Calculations on zinc blende aluminum antimonide with PBE+D3(BJ) yield a volume of 29.5 Å3/atom. Measurements on it find a volume of 28.86 Å³/atom (diffraction).

Calculations on a two-dimensional (2D) nanosheet of ScGe2SbS5 (uniaxial ε = -1% along the shortest lattice translation) with DFT-HSE06 yield a calculated minimum direct band gap of 1.210 eV.

Calculations on Co2Pd (P-3m1) (uniaxial strain ∥ [0001]: -0.75%) with DFT-PBE yield an average Poisson strain of 0.186 %.

Calculations on InGa2AlO6 (R3) ((0001)-plane biaxial strain: -1.2%) with DFT-PBEsol yield a lowest Γ-point phonon frequency excluding acoustic modes (imaginary reported as negative) of 151.3 cm^-1, a direction-averaged optical dielectric constant of 4.195, a zero-frequency electronic refractive index (directional average) of 2.048 and an optical birefringence (extraordinary minus ordinary) of -0.013.

Calculations on WSSe (R3m) ((0001)-plane biaxial strain: +1.5%) with PBE0@PBE yield a calculated VBM–CBM gap of 1.88 eV. Experiment gives WSSe (R3m) an optical gap of 1.84 eV (film, 1 layer, photoluminescence band centre).

With MACE-MPA-0 (machine-learned potential), we obtain for double perovskite strontium copper tellurate ((001)-plane biaxial strain: +1.6%) a volume of 13.2 Å3/atom. Experiment gives unstrained Sr2CuTeO6 (I4/m) a volume of 12.49 Å³/atom (diffraction).

Calculations on TaMo2N3 (P-3m1) (at 3 GPa) with DFT-r2SCAN yield a lattice constant a of 3.112 angstrom, a c-axis lattice parameter of 7.357 angstrom, a theoretical density of 11.16 g/cm3, an average nearest-neighbour interatomic distance of 2.164 angstrom, a minimum first-shell distance around N of 2.145 angstrom and a distance from N to its farthest first-shell neighbor of 2.214 angstrom.

Calculations on NbW2ReS8 (Pmm2) with HSEsol yield a calculated VBM–CBM gap of 1.21 eV.